Calculated properties

[PBEsol] Gd3HfO (P-4m2): compression modulus = 82 GPa
[r²SCAN] Lu5BiSe4 (Immm): electronic density of states near the Fermi level (within about 0.2 eV) = 0.416 states/eV per atom, polycrystalline shear modulus in the Voigt-Reuss-Hill approximation = 33.83 GPa, VRH Young's modulus = 89.30 GPa, νH = 0.320, polycrystalline longitudinal sound velocity = 3.602 km/s, speed of sound (shear waves, polycrystal) = 1.853 km/s
[HSE06] In3NAs2 (P3m1), at 4 GPa: calculated band gap = 0.0 eV
[vdW-DF2] rhombohedral In2BaO4 (R-3m): formation energy from the elements = -2.1 eV per atom
[rVV10] monoclinic C18H8N4O2 (C2/m), at 1 GPa: hole eff. mass (directional harmonic avg.) = 1.757 m_e
[MACE-MPA-0 (machine-learned potential)] cubic Ti6GeSb (Pm-3): formation energy from the elements = -0.4 eV per atom
[r²SCAN] tetragonal Ni6FeMn (P4/mmm), at 8 GPa: net spin moment = 1.3 Bohr magnetons per atom
[PBEsol] orthorhombic SnCs2BrCl3I2 (Amm2): hole eff. mass (directional harmonic avg.) = 0.737 m_e, ΔE vs. Fmm2 order = 4.586 meV atom⁻¹
[HSE06] rhombohedral ZnAl5Ag9 (R3): calculated band gap = 0.0 eV
[SevenNet-0 (machine-learned potential)] cubic Ni2ScSb (Fm-3m): cell volume per atom = 15 Å^3/atom
[r²SCAN+D3(BJ)] rhombohedral S (R-3): cell volume per atom = 23 Å^3/atom [expt.: volume = 23.56 Å³/atom (183 K, diffraction)]
[r²SCAN+D3(BJ)] SnPtSSe3 (Pm): formation energy from the elements = -0.5 eV per atom